First-principles data

[r2SCAN] Br6 Li2 Ru1 in R-3, #148: total magnetic moment per atom = 0.2 μB/atom
[r2SCAN] Ga3BP4 in P-4m2: lattice constant a = 3.667 Å, lattice constant c = 10.66 Å, density = 3.986 g/cc, average nearest-neighbor distance = 2.242 Å
[HISS] C1 Ge1 Si5 Sn1 in Pmm2, #25: bulk modulus K = 102 GPa
[HSE06] Sn2GePb5 in Pm, +1.5% biaxial strain in the (001) plane: V/N = 38 Å³ per atom
[HSE06] AgSn2Te3 in Immm: V/N = 29 Å³ per atom
[PBEsol] Hf2 O1 Se1 in P63/mmc, #194: bulk modulus K = 167 GPa
[r2SCAN] Mo3 V5 in P4/mmm, #123, lattice fixed to that of Ta5Mo3: density of electronic states g(E) within roughly 0.2 eV on either side of the Fermi level = 1.396 states/eV per atom
[PBEsol] strontium thioaluminate in I422, #97 (remark: without LO-TO splitting): highest optical phonon frequency at Γ = 508 cm-1
[PBEsol] Ca2MgN6C6O6 in R-3: C13 = 20.54 GPa, C33 = 95.60 GPa, C44 = 14.43 GPa, Poisson's ratio (Hill) = 0.278
[HSE06] tetragonal monostrontium ruthenate in I4/mcm, #140, under uniaxial strain of +2% in the [001] direction: V/N = 12 Å³ per atom; vs expt.: unstrained SrRuO3 (Pnma): volume = 12.08 Å³/atom (diffraction)
[revTPSS] Al2 Bi3 Ga1 in Pmn21, #31, lattice fixed to that of GaAl2Sb3: calculated VBM–CBM gap = 0.0 eV
[BLYP] Pb4SSeTe2 in R3m: formation energy from the elements = -0.5 eV atom⁻¹
[PBEsol] K2 Mg1 S1 Te2 Zn1 in Cm, #8: formation energy from the elements = -1.0 eV atom⁻¹
[r2SCAN] Pd2 Pt1 V1 in P4/mmm, #123, (100) plane strained biaxially by -0.8%: V/N = 15 Å³ per atom
[r2SCAN] ordered Ag2ZnSiSe1.5S2.5 in P1, #1, +4.5% [100] uniaxial strain, lateral dimensions fixed (remark: without LO-TO splitting): highest optical phonon frequency at Γ = 486 cm-1
[r2SCAN] ordered Ba0.5Sr0.5YSe3 in Cm, #8: formation energy from the elements = -2.0 eV atom⁻¹